DFT results

Task: estimate the r2SCAN+rVV10, from the Fermi surface result for Ti3NiN (space group I4/mcm).
Answer: mean plasma frequency 2.52 eV

Task: estimate the DFT (r2SCAN) result for Na2HgGe (space group No. 63).
Answer: density 5.23 g/cm³ and states at Fermi level 0.08 per eV per atom

Experiment gives BiSI (paraelectric phase I, Pnma) a density of 6.6 g/cm³.
Q: What does r2SCAN+rVV10 give for BiSI (space group No. 59)?
A: The density is 5.77 g/cm³ and the cohesive energy is 2.81 eV/atom.

Q: What does DFT (r2SCAN) give for CaMgTi2O6 (space group No. 146)?
A: The electronic permittivity is 4.87, the lowest optical vibration at Γ is 190 cm⁻¹, the highest vibration at Γ, with the longitudinal shift is 825 cm⁻¹, the lowest polar vibration is 190 cm⁻¹ and the static birefringence is 0.80.

Task: estimate the DFT (r2SCAN) result for LaSbO2Cl2 (space group No. 8).
Answer: density 5.07 g/cm³, energy above competing phases 21 meV/atom and cohesive energy 4.85 eV/atom

Task: estimate the hybrid DFT (HSE06) result for Mg2Ga2Se5 (space group P-3m1).
Answer: theoretical band gap 1.4 eV

Task: estimate the r2SCAN+rVV10, averaged at 300 K result for In5Te6Cl3 (space group No. 6).
Answer: mean hole mass 0.95 mₑ

Q: What does G0W0 from r2SCAN (with r2SCAN's spin-orbit coupling added) give for Rb2BiH (space group Pnma)?
A: The theoretical least direct gap by G0W0 with spin-orbit coupling is 1.39 eV and the theoretical excess of the least direct gap over the band gap by G0W0 with spin-orbit coupling is 0.00 eV.

Q: What does DFT (r2SCAN) give for LiLaAu2P2 (space group No. 164)?
A: The volume is 19 Å³ per atom.

Q: What does r2SCAN+rVV10, averaged at 300 K give for Ag2MgGeTe4 (space group No. 82)?
A: The mean hole mass is 0.55 mₑ.

Task: estimate the Boltzmann equation in PET-MAD, on a structure that the potential relaxed and DFT didn't result for MgZn2Se2S (space group P3m1) (temperature: 300).
Answer: mean lattice thermal conductivity at 300 K by the Boltzmann equation in a learned potential 13.03 W/(m K), lattice thermal conductivity in its best direction at 300 K by the Boltzmann equation in a learned potential 15.36 W/(m K), lattice thermal conductivity in its worst direction at 300 K by the Boltzmann equation in a learned potential 8.38 W/(m K), ratio of the best direction's lattice thermal conductivity to the worst's at 300 K by the Boltzmann equation in a learned potential 1.83, mean lattice thermal conductivity with one isotope of each element at 300 K by the Boltzmann equation in a learned potential 13.72 W/(m K) and mean width of the phonons, as a share of their frequency, at 300 K by the Boltzmann equation in a learned potential 0.8 %

Task: estimate the an optimally tuned hybrid with spin-orbit coupling result for Sr3WO4F4 (space group No. 215).
Answer: theoretical band gap 8.5 eV

Q: What does r2SCAN with independent particles and HSE06's gap, where absorption reaches 1 per μm give for MgZn3S4 (space group No. 215)?
A: The photon energy at which absorption reaches 1 per μm is 3.60 eV.

Q: What does DFT (r2SCAN) give for Ta2NbPd2 (space group I4/mmm) (wavelength: 633, thickness: 10)?
A: The redness a* is 3, the yellowness b* is -3, the chroma C* is 4, the share of sunlight that a flat surface absorbs is 40 %, the share of daylight that a film 10 nm thick passes is 22 % and the width of the hyperbolic range of photon energy is 0.00 eV.

Task: estimate the r2SCAN, of the electrons alone, at long wavelengths result for Suzuki-type Li6MgBr8 (space group No. 225).
Answer: refractive index 1.780 and birefringence 0.000

In the lab, Cs3Bi2Br9 (P-3m1) shows an optical gap of 2.6 eV (trigonal layered perovskite derivative, powder, UV-vis diffuse reflectance) and a density of 4.65 g/cm³.
Q: What does HSE06+D3 give for Cs3Bi2Br9 (space group No. 164)?
A: The theoretical least direct gap is 3.14 eV, the density is 4.90 g/cm³ and the energy above competing phases is -16 meV/atom.

Q: What does phonons alone in PBEsol, at 300 K give for Zr2CN (space group R-3m)?
A: The mean free path of electrons at 300 K is 9.4 nm.

Task: estimate the the Bethe-Salpeter equation (on r2SCAN's bands) result for Ga4(NH3)(NH2)Cl9 (space group No. 1).
Answer: binding energy of the lowest singlet exciton by the Bethe-Salpeter equation 1.018 eV, height of the first bright exciton above the lowest singlet 0.000 meV, total oscillator strength of the first bright exciton 1.31 per nm³, best-polarised oscillator strength of the first bright exciton 3.9 per nm³ and splitting between the lowest singlet and triplet excitons 1212.2 meV

Q: What does PBEsol, harmonic give for LiNbSi2 (space group No. 139)?
A: The lowest optical phonon at Γ (negative if imaginary) by PBEsol is 160 cm⁻¹, the highest phonon at Γ without the LO shift by PBEsol is 533 cm⁻¹, the lowest phonon among the waves that double the cell (negative if imaginary) by PBEsol is 143 cm⁻¹, the most imaginary phonon (negative, or 0 if there is none) by PBEsol is 0 cm⁻¹, the top of the phonon spectrum by PBEsol is 545 cm⁻¹ and the mean phonon frequency by PBEsol is 293 cm⁻¹.

Task: estimate the r2SCAN+D4 result for LiNb2Se4 (space group No. 164).
Answer: volume 20 Å³ per atom

Task: estimate the hybrid DFT (HSE06) result for HgBe3Te4 (space group No. 121).
Answer: theoretical band gap 1.9 eV

Task: estimate the DFT (r2SCAN) result for K4ZnAs2 (space group R-3m).
Answer: density 2.42 g/cm³, energy above competing phases -65 meV/atom and cohesive energy 2.11 eV/atom

Q: What does DFT (r2SCAN) give for LiOsAl2 (space group No. 123)?
A: The volume is 14 Å³ per atom.

Q: What does DD-r2SCANH with spin-orbit coupling give for LuPaO4 (space group No. 166)?
A: The theoretical band gap is 5.2 eV.

In the lab, LaH2 (Fm-3m) shows a resistivity of 30 μΩ cm (295 K).
Task: estimate the DFT (r2SCAN) result for cubic LaH2.
Answer: resistivity at 300 K 21 μΩ cm

Q: What does DFT (r2SCAN) give for LiHg2InTe4 (space group I-42m)?
A: The electronic permittivity is 9.08.

Task: estimate the DFT (r2SCAN) result for TlBa2NbO6 (space group No. 225).
Answer: hole mass in the heaviest direction 0.77 mₑ, holes' distance to the next band at their edge 0.00 eV, electrons' least distance to the next band, among the states near their edge 1.23 eV, holes' least distance to the next band, among the states near their edge 0.00 eV, distance from the electrons' edge to the other spin's 0.00 eV and distance from the holes' edge to the other spin's 0.00 eV

Task: estimate the hybrid DFT (HSE06) result for DyCuS2 (space group No. 166) (remark: 4f levels left out).
Answer: theoretical band gap 2.9 eV

Q: What does DFT (r2SCAN) give for LiPbAs (space group P63mc)?
A: The volume is 30 Å³ per atom.

Task: estimate the r2SCAN fit to orders result for AuCrSeS (space group R3m) (transition: Néel).
Answer: Curie-Weiss temperature by the fit to orders 128 K, magnon bandwidth by the fit to orders 43 meV and magnon speed by the fit to orders 2.2 km/s

Q: What does r2SCAN+rVV10 give for CaAuAl (space group No. 62)?
A: The density is 6.96 g/cm³, the energy above competing phases is -58 meV/atom, the cohesive energy is 3.99 eV/atom and the states at Fermi level is 0.32 per eV per atom.

Task: estimate the DFT (r2SCAN) result for RhP3 (space group No. 204).
Answer: volume 16 Å³ per atom